DFT results

1. Ag2Al [C2/c]: SevenNet-l3i5 (machine-learned potential) cell volume per atom 17 Å3/atom
2. cadmium mercury telluride Cd₃Hg₂Te₅ [Imm2]: DFT-LDA cell volume per atom 34 Å3/atom
3. Sr2Pd3 [Immm]: HSE cell volume per atom 24 Å3/atom
4. SiSe₂ [C222]: HSE06+D3(BJ) cell volume per atom 23 Å3/atom; vs experiment: SiSe2 (Ibam): volume 28.28 Å³/atom (diffraction)
5. Ti-Cd compound TiCd₂ [P6/mmm]: HSE cell volume per atom 20 Å3/atom
6. 3C-AlN, under biaxial strain of +1% in the (001) plane: TM cell volume per atom 11 Å3/atom; vs experiment: unstrained AlN (P63mc): volume 10.43 Å³/atom (diffraction)
7. Sc-Pd-Cu-Ni compound ScPdCu₃Ni [R3m]: GGA-PBEsol cell volume per atom 13 Å3/atom
8. scandium telluride Sc₂Te [I4/mmm], under biaxial strain of -3% in the (001) plane: HISS cell volume per atom 21 Å3/atom
9. GaIn₄N₂Sb₃ [R3m]: HSE cell volume per atom 25 Å3/atom
10. hafnium niobium nitride HfNb₂N [P4/nmm]: PET-MAD-S 1.6 (machine-learned potential) cell volume per atom 15 Å3/atom
11. Heusler SnRu₂Zr, under biaxial strain of +1% in the (001) plane: MACE-MPA-0 (machine-learned potential) cell volume per atom 17 Å3/atom
12. sodium gallium telluride NaGaTe₂ [P4̄m2]: HSE cell volume per atom 34 Å3/atom
13. CuO₂F₆ [P1̄], under 1 GPa pressure: BEEF-vdW cell volume per atom 13 Å3/atom
14. NiGe [P4/nmm]: GGA-PBEsol cell volume per atom 13 Å3/atom; vs experiment: NiGe (Pnma): volume 13.40 Å³/atom (diffraction)
15. zirconium tin oxide ZrSnO₄ [Cmmm]: optB88-vdW cell volume per atom 13 Å3/atom
16. yttrium scandium gold germanide YScAu₂Ge₂ [P3m1]: GGA-PBEsol cell volume per atom 19 Å3/atom
17. Nb3Ag2 [I4/mmm]: r2SCAN-L cell volume per atom 18 Å3/atom
18. SrCP₂ [R3̄m]: PET-OMAD-S (machine-learned potential) cell volume per atom 30 Å3/atom
19. magnesium mercury selenide MgHgSe₂ [C2/m]: PET-MAD-S 1.6 (machine-learned potential) cell volume per atom 26 Å3/atom
20. tetragonal BaO₂, uniaxially strained by -0.75% along [110]: GGA-PBEsol cell volume per atom 16 Å3/atom; vs experiment: unstrained BaO2 (I4/mmm): volume 16.52 Å³/atom (diffraction)
21. silver bismuth sulfide Ag₃BiS₄ [C2/m]: r²SCAN cell volume per atom 21 Å3/atom
22. magnesium zinc telluride MgZn₃Te₄ [R3m]: HSE cell volume per atom 30 Å3/atom
23. Sr-Al compound SrAl [Pm3̄m]: HSE cell volume per atom 31 Å3/atom
24. La-Zn compound LaZn₂ [P6/mmm]: DFT-LDA cell volume per atom 21 Å3/atom; vs experiment: LaZn2 (Imma): volume 23.00 Å³/atom (diffraction)